1. Al5 Cu1 Hf1 (space group No. 123), point defect Zn$_{\mathrm{Cu}}$, site fraction 1/4: HSE mean density of states in a window of roughly ±0.4 eV centred on E$_{F}$ 0.346 states/eV per atom
2. Cd1 Li2 Rb2 Se4 Zn1 (space group No. 21): vdW-DF-C09 formation energy -1.1 eV/atom
3. Hf2 S8 Ti1 Zr1 (space group No. 156), point defect V$_{\mathrm{S}}^{0}$ (site 1 of 8), 36-atom simulation cell: rVV10 (remark: doubtful: the cell isn't fully relaxed) M$_{tot}$ per cell 0.195 Bohr magnetons, largest local spin magnetic moment μ$_{spin}$ 0.047 Bohr magnetons
4. Co5 Fe1 Zr6 (space group No. 65): r²SCAN mean density of states in a window of roughly ±0.4 eV centred on E$_{F}$ 0.544 states/eV per atom, spin polarisation of the electronic states near the Fermi level 48.64 %, largest local spin magnetic moment μ$_{spin}$ 1.531 Bohr magnetons
5. Ba1 Cu1 Ir1 Ni1 (11-20) (space group No. 160), 8.4 Å slab: HSE workfunction 3.2 eV
6. As1 Na1 Sr1 (space group No. 216), point defect Li$_{\mathrm{i}}^{0}$, relative to the pure elements, supercell of 24 atoms: BEEF-vdW defect formation enthalpy ΔH$_{f}$ 1.0 eV
7. Ba2 O8 Sr1 V2 (space group No. 166), point defect O$_{\mathrm{i}}^{0}$, 26-atom simulation cell: rSCAN M$_{tot}$ per cell 2 Bohr magnetons, largest local spin magnetic moment μ$_{spin}$ 1.129 Bohr magnetons
8. fcc lanthanum (space group No. 225): GGA-PBEsol volume 34 Å3/atom; vs experimental value: volume 37.30 Å³/atom (diffraction)
9. As1 Ba2 N1 Zn1 (space group No. 11), point defect N$_{\mathrm{i}}^{0}$, 30-atom simulation cell: DD-r2SCANH theoretical widest DOS gap near the Fermi level E$_{F}$ 1.271 eV, theoretical occupied-unoccupied gap 1.271 eV, M$_{tot}$ per cell 1 Bohr magnetons, largest local spin magnetic moment μ$_{spin}$ 0.229 Bohr magnetons
10. scandium niobate (space group No. 15): r²SCAN volume 11 Å3/atom
11. hexagonal GeSb4Te7 (space group P-3m1), Sc substituting for Sb (site 1 of 2), 1 in 12: SevenNet-l3i5 (machine-learned potential) (remark: doubtful: it includes the strain energy of another functional's geometry) substitution energy E$_{sub}$ -2.4 eV
12. Br6 Cu2 Sn1, point defect Cu$_{\mathrm{Sn}}^{0}$ in a sheet, 36-atom simulation cell: GGA-PBEsol workfunction 6.0 eV
13. Cl1 H1 S1 Zr1 (space group No. 160), free-standing 2D crystal, thickness of 2 layers: rev-vdW-DF2 (remark: doubtful) ionization potential 6.9 eV
14. Co2 Ir1 Sc4 (space group No. 166), point defect V$_{\mathrm{Co}}^{0}$, relative to the pure elements, supercell of 28 atoms: r2SCAN+rVV10 defect formation enthalpy ΔH$_{f}$ 0.5 eV
15. CdZn4S5 (space group Imm2), (100) surface, 3.8 Å film: r²SCAN ionization potential 6.3 eV
16. Ba2Pt6GeAs (space group R-3m), (11-20) surface, 10.0 Å film: HSE workfunction 4.3 eV
17. Nb5 Te4 (space group No. 87): PET-MAD-S 1.6 (machine-learned potential) volume 22 Å3/atom; vs experimental value: volume 21.63 Å³/atom (diffraction)
18. Sn7Ge4Si3 (space group Cm), Al substituting for Ge (next to 3 Ge and 1 Sn), 1 in 12: vdW-DF3-opt2 (remark: doubtful: it includes the strain energy of another functional's geometry) substitution energy E$_{sub}$ -0.1 eV
19. Hf3 O4 Zr9 (space group No. 155): r²SCAN mean density of states in a window of roughly ±0.4 eV centred on E$_{F}$ 0.534 states/eV per atom
20. C18 Mo17 Sr1 (space group No. 160): HSE mean density of states in a window of roughly ±0.4 eV centred on E$_{F}$ 0.302 states/eV per atom
21. Al1 Cu2 Nb3 Rh2 (space group No. 25): GGA-PBEsol mean density of states in a window of roughly ±0.4 eV centred on E$_{F}$ 0.716 states/eV per atom
22. Pd5Al3 (space group Pbam), Sn substituting for Al (8-fold site), 1 in 12: r2SCAN+SOC (remark: doubtful: it includes the strain energy of another functional's geometry) substitution energy E$_{sub}$ 1.6 eV
23. Hf3Zr2S5Se5 (space group Cm), sheet, 2 layers: LDA (remark: doubtful) conduction-band effective mass 0.40 m0
24. Fe4 Ge2 Lu1, (100) slab, ca. 10 Å thick, outermost germanium exchanged for silicon: r²SCAN net spin moment 1.2 μB/atom
25. Mo6 Nb1 W3 (100) (space group No. 11), 14.9 Å slab: rev-vdW-DF2 workfunction 3.8 eV
26. Au4In2Sb (space group P21/m), neutral Au vacancy (7-fold site), 28-atom cell: r²SCAN average outward movement of the atoms coordinating the defect site -0.099 angstrom, largest atomic shift in the host crystal 0.324 angstrom
27. BaVNiP2 (space group I-4m2), (100) surface, 7.7 Å film: GGA-PBEsol workfunction 3.8 eV
28. platinum ditelluride (space group No. 186), free-standing 2D crystal, 1 layer thick: HSE06+D3(BJ) electron affinity 3.9 eV
29. Au1 Mg4 Sc5 (space group No. 123): WC mean density of states in a window of roughly ±0.4 eV centred on E$_{F}$ 1.078 states/eV per atom
30. As1 Cu4 La2 P2 (space group No. 20): PET-OMat-S (machine-learned potential) Voigt–Reuss–Hill shear modulus 33.37 GPa, Hill-averaged Young's modulus 89.23 GPa, maximum phonon frequency at Γ (simulation cell) 359.7 cm^-1, La$_{2}$Cu$_{4}$P$_{3}$–La$_{2}$Cu$_{4}$As$_{3}$ mixing energy (I-4m2 endmembers as reference) -5.945 meV per atom, Poisson's ratio from the Hill-averaged bulk and shear moduli 0.337, longitudinal sound velocity v$_{l}$ (polycrystalline) 4.496 km s⁻¹
31. As4 Ge1 Hg1 Mg1 Pb1 (space group No. 5): GGA-PBEsol MgHgPb$_{2}$As$_{4}$–MgHgGe$_{2}$As$_{4}$ mixing energy (I-4 endmembers as reference) 3.067 meV per atom
32. fcc platinum: HSE mean density of states in a window of roughly ±0.4 eV centred on E$_{F}$ 1.216 states/eV per atom